Q: What does hybrid DFT (HSE06) give for Sr2GeO4 (space group I4/mmm)?
A: The computed direct gap E_g,dir is 5.020 eV.

Q: What does hybrid DFT (HSE06) give for SnPb2MgTe4 (space group C2/m) (under an applied pressure of 3 GPa)?
A: The computed direct gap E_g,dir is 0.921 eV.

Task: estimate the DFT-LDA result for ordered Sc0.25Ga0.25Al0.5N (space group P-42m) (biaxially strained by +1% in the (001) plane).
Answer: computed direct gap E_g,dir 3.286 eV

Q: What does GW (G0W0@PBE) give for TlLi2AsI6 (space group R-3)?
A: The computed direct gap E_g,dir is 2.962 eV.

Task: estimate the GW (G0W0@HSE06) result for alpha-AgGaO2 (space group R-3m).
Answer: computed direct gap E_g,dir 3.831 eV
In the lab, AgGaO2 (Pna21) shows a band gap of 2.19 eV (powder).

Task: estimate the DD-r²SCANH+SOC result for ordered ZnS0.75Se0.25 (space group P-4m2).
Answer: computed direct gap E_g,dir 3.456 eV

Q: What does TM give for Rb2ZrF4Cl2 (space group C2/m)?
A: The computed direct gap E_g,dir is 5.140 eV.

Task: estimate the hybrid DFT (HSE06) result for Al3P2As (space group P-4m2) (under an applied pressure of 3 GPa).
Answer: computed direct gap E_g,dir 2.062 eV